Calculated properties

Formula; Symmetry; System; Functional; BSE refractive index at 589 nm; measured
Si4AsN3O2; P1; ordered, space group P1, 54% unlike pairs; G0W0+BSE; 2.124; -
cubic CaSiO3 perovskite; Pm-3m; -; HSE06+BSE; 1.913; CaSiO3 (wollastonite, P-1): refractive index = 1.63 (at 589 nm, single value)
germyl chloride; Cmc2_1; at a pressure of 4 GPa; HSE06+BSE; 2.059; -
lanthanum yttrium oxide; P-6m2; (0001) biaxial strain, ε = +1.6%; HSE06+BSE; 1.927; -
AlBN2; P3m1; -; G0W0+BSE; 2.151; -
beta-Ge3N4; P63/m; +3.6% shear strain between [1-100] and [11-20]; HSE06+BSE; 2.210; unstrained Ge3N4 (Fd-3m): refractive index = 2.4 (Brillouin scattering combined with laser ultrasonics)
ZnCa4O5; I4; (001) biaxial strain, ε = +1.5%; HSE06+BSE; 2.064; -
ZnCdMg2S4; P3m1; ordered, space group P3m1, 20% unlike pairs; HSE06+BSE; 2.401; -